DFT results

Al2CrO12V3 (space group C2/m) | r2SCAN+U | shear modulus 84 GPa | Young's modulus 216 GPa
A15 V3Si (space group Pm-3n) | r2SCAN | shear modulus 87 GPa | Young's modulus 228 GPa [experiment: Young's modulus 213 GPa (ultrasonic)]
NbW3 (space group Fm-3m) | r2SCAN | shear modulus 127 GPa | Young's modulus 331 GPa
NiP (space group P63/mmc) | r2SCAN | shear modulus 72 GPa | Young's modulus 190 GPa
Hf3MgN (space group Cmcm) | r2SCAN | shear modulus 78 GPa | Young's modulus 194 GPa
half-Heusler FeTeZr | r2SCAN+rVV10 | shear modulus 84 GPa | Young's modulus 213 GPa
Li3Cu3As2S8 (space group P-4) | r2SCAN | shear modulus 24 GPa | Young's modulus 64 GPa
brannerite-type MgO6V2 | r2SCAN+U | shear modulus 40 GPa | Young's modulus 98 GPa
Ge3Te2Cl6 (space group P-1) | r2SCAN+rVV10 | shear modulus 3 GPa | Young's modulus 9 GPa
AlC4Ti6 (space group Cmcm) | r2SCAN | shear modulus 137 GPa | Young's modulus 332 GPa
Bi4O11PbTa2Te (space group Ima2) | r2SCAN | shear modulus 46 GPa | Young's modulus 113 GPa
Cs2LiO4P (space group Cmc21) | r2SCAN | shear modulus 15 GPa | Young's modulus 39 GPa